Q: What does PBE+D3 give for YbB₆ [Pm-3m, No. 221]?
A: The atomic volume is 9.8 Å3/atom.

Q: What does HSE give for rutile MnF2 [P42/mnm]?
A: The atomic volume is 13.2 Å3/atom.
In the lab, it shows a volume of 13.11 Å³/atom (diffraction).

Task: estimate the HSEsol result for GdRh₂Si₂ [I4/mmm, No. 139].
Answer: atomic volume 16.0 Å3/atom

Task: estimate the r2SCAN+rVV10 result for BaTi4O9 [Pmmn].
Answer: atomic volume 12.3 Å3/atom

Q: What does GGA-PBEsol give for KH [Fm-3m]?
A: The atomic volume is 22.0 Å3/atom.
Measurements on it find a volume of 23.15 Å³/atom (diffraction).

Q: What does revTPSS give for NH6AsO4 [I-42d]?
A: The atomic volume is 9.9 Å3/atom.
Experiment gives NH6AsO4 (I-42d) a volume of 9.53 Å³/atom (diffraction).

Q: What does OFR2 give for lacunar spinel GaV₄Se₈ [F-43m, No. 216]?
A: The atomic volume is 19.8 Å3/atom.
Measurements on it find a volume of 20.02 Å³/atom (diffraction).

Q: What does SCAN give for chalcopyrite MnGeAs₂?
A: The atomic volume is 23.2 Å3/atom.

Task: estimate the BEEF-vdW result for TmPt₃ [Pm-3m, No. 221].
Answer: atomic volume 17.4 Å3/atom
In the lab, it shows a volume of 16.48 Å³/atom (diffraction).

Task: estimate the AM05 result for rock-salt KI.
Answer: atomic volume 45.6 Å3/atom
Experimentally, it has a volume of 43.78 Å³/atom (diffraction).

Task: estimate the optB86b-vdW result for cubic Laves phase NbCo₂.
Answer: atomic volume 12.4 Å3/atom
In the lab, NbCo2 (Fd-3m) shows a volume of 12.95 Å³/atom (diffraction).

Task: estimate the vdW-DF3-opt2 result for CaI₂ [P-3m1, No. 164].
Answer: atomic volume 39.3 Å3/atom